Computed values

[HSE06 hybrid DFT] silicon dibromide dichloride (space group C2/c): calculated energy gap = 5.8 eV
[an optimally tuned hybrid with spin-orbit coupling] lithium zinc thiophosphate (space group I-4): calculated energy gap = 4.7 eV [observed: optical gap = 3.38 eV (at an unstated temperature)]